Computed values

compound & space group & case & theory & calculated band-gap energy [eV] & expt. \\
\hline
LaPtIn(10-10) slab & P-62m & 6.7 Å slab & GGA-PBE & 0.0 & bulk LaPtIn (P-62m): band gap 0 eV (a metal, no gap) \\
In4SiGe3O14 & R-3m & - & r2SCAN0 & 3.9 & - \\
ordered Cd0.25Hg0.25Zn0.5S(010) slab & Cm & 3.9 Å slab & HSE06@PBE & 3.5 & - \\
ordered Ga0.4Al0.6P0.6As0.4(11-20) slab & R3m & 7.9 Å slab & GGA-PBE & 1.2 & - \\
wurtzite MgTe & P63mc & - & GGA-PBE & 2.7 & band gap 3.49 eV (β, wurtzite, direct) \\
GaAl4P5 & I-4 & - & HSE06@PBE & 2.4 & - \\
In2Ga4PSb3As2 & Pm & - & LDA & 0.0 & - \\
Li2AgCl3 & Immm & - & HSE & 4.2 & - \\
ordered Hf0.5Zr0.5SnO4 & Pmm2 & - & PBE0@PBE & 5.5 & - \\
low cristobalite (SiO2) & - & - & HSE & 7.4 & SiO2 (amorphous): band gap 8.9 eV (approximate) \\
Na3PSe4 & P-421c & (100) surface, 14.7 Å film & GGA-PBE & 1.4 & - \\
Zr3SeS5 & - & isolated sheet & HSE & 1.8 & - \\